Computed values

Formula	Symmetry	Case	experiment	Theory	Remark	Result
V₂TaHfGe₂	P4mm	-	-	r2SCAN	-	ΔEf -0.6 eV atom⁻¹
Cu₂SnSeS₂	C2/m	-	-	PBEsol	-	lowest q = 0 optical phonon frequency ν_opt (minus sign if imaginary) 57.06 cm^-1
Ni₂Co₃Fe	Cmmm	-	-	PBEsol	-	bulk modulus K 230 GPa
W₂Nb₅	R-3m	lattice fixed to that of V₅W₂	-	PBEsol	-	bulk modulus K 461 GPa
Ga₄In₂TeS₃Se₂	Cm	+1.5% shear, axes [010] and [001]	-	rMS-RPBEl	-	theoretical lowest direct bandgap 1.487 eV
ZnCo₄Fe	C2/m	-	-	r2SCAN	doubtful: it includes the strain energy of another functional's geometry	ΔEf 0.0 eV atom⁻¹
PuSe	Pm-3m	-	PuSe (Fm-3m): volume = 24.05 Å³/atom (diffraction)	SevenNet-0 (machine-learned potential)	-	mean atomic volume 23 A^3/atom
FeCdRbCsH₆	P3m1	-	-	r2SCAN	-	bulk modulus K 24 GPa
Au₄SrAs₄	I4/m	-	-	r2SCAN+SOC	-	DOS within ~0.2 eV of EF 0.213 states/eV per atom
CH₇P₇O₄	Pc	(100) biaxial strain, ε = -1%	-	HSE06+D3	doubtful	directionally averaged hole effective mass (harmonic mean) 1.427 m_e
Cu7Ag	Fm-3m	on the lattice of Pd7Ag	-	GFN1-xTB (tight binding)	-	G_VRH 12.23 GPa; Young's modulus (Voigt–Reuss–Hill average) 33.73 GPa; C11 58.58 GPa; C12 40.48 GPa; C44 14.96 GPa; Poisson's ratio (Voigt–Reuss–Hill average) 0.379
AlGa₄AsP₄	Imm2	+6.75% shear, axes [100] and [010]	-	PBEsol	-	electron effective mass 0.33 m_e
ZnMg₃S₃Te	Pm	-	-	PBEsol+D3(BJ)	-	mean atomic volume 24 A^3/atom
PbMgSeTe	P2/m	-	-	r2SCAN	-	ΔEf -0.8 eV atom⁻¹
CrNa₂F₆	P-3	-	-	PBE+U	-	mean atomic volume 14 A^3/atom
carbon dioxide	Pbcn	-	-	SCAN+rVV10	-	ΔEf -1.4 eV atom⁻¹